{"formula": "tetragonal K2NaGeOF5", "sg": "I4mm, No. 107", "case": "+2.25% biaxial strain in the (110) plane, other dimensions held", "xc": "HSE06", "theoretical lowest direct bandgap [eV]": 5.232, "hole effective mass mh* harmonically averaged over directions [m_e]": 3.165, "energy difference ΔE with respect to the unstrained lattice [meV/atom]": 2.832, "avg. in-plane stress (+ = tension) [GPa]": 1.773}
{"formula": "hexagonal Bi2Si3O9", "sg": "P63/m, No. 176", "case": "+2.4% uniaxial strain along [1-100]", "xc": "mTASK", "theoretical lowest direct bandgap [eV]": 5.621}
{"formula": "trigonal NaCaInF6", "sg": "P3, No. 143", "xc": "DD-r2SCANH", "theoretical lowest direct bandgap [eV]": 9.776}
{"formula": "monoclinic InBrF", "sg": "C2/m, No. 12", "xc": "B3LYP", "theoretical lowest direct bandgap [eV]": 3.231}
{"formula": "rhombohedral Hg2Mg5S4Se3", "sg": "R3m, No. 160", "case": "+4.5% biaxial strain in the (11-20) plane, other dimensions held", "xc": "HSE06", "theoretical lowest direct bandgap [eV]": 0.977, "energy difference ΔE with respect to the unstrained lattice [meV/atom]": 35.64, "avg. in-plane stress (+ = tension) [GPa]": 4.677}
{"formula": "triclinic KGaBr6", "sg": "P1, No. 1", "case": "-2% uniaxial strain along [001]", "xc": "r2SCANh", "theoretical lowest direct bandgap [eV]": 3.225}
{"formula": "Cs2NiTeO6", "sg": "P-3m1", "case": "at 12 GPa", "xc": "SCAN", "theoretical lowest direct bandgap [eV]": 2.128}
{"formula": "rhombohedral Sr2TeI2", "sg": "R-3m, No. 166", "xc": "DD-PBE0", "theoretical lowest direct bandgap [eV]": 4.770}
{"formula": "trigonal Yb2O2S", "sg": "P-3m1, No. 164", "case": "at 6 GPa", "xc": "HSE06", "remark": "4f levels left out", "theoretical lowest direct bandgap [eV]": 4.362, "hole effective mass mh* harmonically averaged over directions [m_e]": 0.807}
{"formula": "rhombohedral Al2SbAs", "sg": "R-3m, No. 166", "xc": "HSE06", "theoretical lowest direct bandgap [eV]": 1.228}
{"formula": "S7O6F30", "sg": "R-3", "xc": "HSE06", "theoretical lowest direct bandgap [eV]": 5.318}
{"formula": "monoclinic Rb3KCu2Sb2", "sg": "Pm, No. 6", "xc": "DD-RSH-CAM", "theoretical lowest direct bandgap [eV]": 2.088}
{"formula": "Hg3MgS4", "sg": "Amm2", "xc": "BEEF-vdW", "theoretical lowest direct bandgap [eV]": 0.239}
{"formula": "monoclinic C2H3N", "sg": "P21/c, No. 14", "case": "at 1.5 GPa", "xc": "HSE06+D3(BJ)", "theoretical lowest direct bandgap [eV]": 8.250}
{"formula": "triclinic C20H10N2", "sg": "P-1, No. 2", "case": "at 6 GPa", "xc": "evGW0@r2SCAN", "theoretical lowest direct bandgap [eV]": 1.818}
{"formula": "Ne", "sg": "P63/mmc", "experimental value": "Ne (Fm-3m): optical gap = 17.36 eV (n=1 exciton in VUV absorption)", "xc": "HSEsol", "theoretical lowest direct bandgap [eV]": 14.82}
{"formula": "trigonal Sr2CdZnO2Se2", "sg": "P3m1, No. 156", "xc": "r2SCAN", "theoretical lowest direct bandgap [eV]": 2.121}
{"formula": "orthorhombic Ca3SiO", "sg": "Imma, No. 74", "case": "+1% uniaxial strain along [100]", "experimental value": "unstrained Ca3SiO (Imma): band gap = 0.87 eV (powder, diffuse reflectance)", "xc": "evGW@r2SCAN", "theoretical lowest direct bandgap [eV]": 0.929}
{"formula": "MgHgS2", "sg": "Cm", "case": "+2% biaxial strain in the (001) plane, other dimensions held", "xc": "mTASK", "theoretical lowest direct bandgap [eV]": 2.343}
{"formula": "rhombohedral Al5B2P2As5", "sg": "R3m, No. 160", "case": "+3% biaxial strain in the (0001) plane", "xc": "HSE06", "theoretical lowest direct bandgap [eV]": 0.950}
{"formula": "Fr2NiF6", "sg": "Fm-3m", "xc": "MN12-SX", "theoretical lowest direct bandgap [eV]": 5.101, "median optical transition energy [eV]": 14.79}
{"formula": "triclinic C22H18Cl2N2Pd", "sg": "P-1, No. 2", "case": "at 4 GPa", "xc": "r2SCAN+rVV10", "theoretical lowest direct bandgap [eV]": 2.716}
{"formula": "cubic Rb2CsRhF6", "sg": "Fm-3m, No. 225", "xc": "HSE06", "theoretical lowest direct bandgap [eV]": 4.814}
{"formula": "Pb2Be2S3Se", "sg": "R3m", "xc": "evGW@r2SCAN", "theoretical lowest direct bandgap [eV]": 2.786}
{"formula": "palmierite-type Ba3Nb2O8", "sg": "R-3m", "xc": "r2SCAN0", "theoretical lowest direct bandgap [eV]": 7.341}
{"formula": "rhombohedral CdHg3S4", "sg": "R3m, No. 160", "case": "-2.4% uniaxial strain along [11-20]", "xc": "r2SCAN", "remark": "doubtful: the gap is so narrow that the bands may be crossed or inverted", "theoretical lowest direct bandgap [eV]": 0.047}
{"formula": "rhombohedral CsPbBr3", "sg": "R-3c, No. 167", "xc": "PBE0-1/3", "theoretical lowest direct bandgap [eV]": 3.727}
{"formula": "orthorhombic Cs2PdTe2", "sg": "Immm, No. 71", "xc": "DD-r2SCANH", "theoretical lowest direct bandgap [eV]": 2.210}
{"formula": "trigonal Al6NP4As", "sg": "P3m1, No. 156", "case": "at 8 GPa", "xc": "M06-SX", "theoretical lowest direct bandgap [eV]": 1.230, "median optical transition energy [eV]": 6.143}
{"formula": "trigonal HfSn2SSe5", "sg": "P3m1, No. 156", "case": "-1.5% uniaxial strain along [1-100]", "xc": "TASK", "theoretical lowest direct bandgap [eV]": 1.749}
{"formula": "cubic IrSbTe", "sg": "P213, No. 198", "case": "+1% biaxial strain in the (111) plane", "xc": "r2SCAN", "theoretical lowest direct bandgap [eV]": 1.307}
{"formula": "triclinic C12H14Cl2N2O8", "sg": "P-1, No. 2", "xc": "HSE06+D3(BJ)", "theoretical lowest direct bandgap [eV]": 4.755}